Calculated properties

PTaO4 (space group Cmmm); MACE-MPA-0 (machine-learned potential); volume: 10 Å³/atom
spinel Lu$_2$CdS$_4$; PBE+D3(BJ); calculated band gap: 1.1 eV [lab value: band gap 2.5 eV (powder, 300 K, optical)]
ordered In$_{0.75}$Ga$_{0.25}$Se (space group I-42m), on the lattice of In3GaTe4; PBEsol (remark: without LO-TO splitting); ω$_{max}$(Γ): 232 cm⁻¹
In$_7$PAs$_3$Sb$_3$ (space group Imm2); PET-OMAD-S (machine-learned potential) (remark: without LO-TO splitting); ω$_{max}$(Γ): 282 cm⁻¹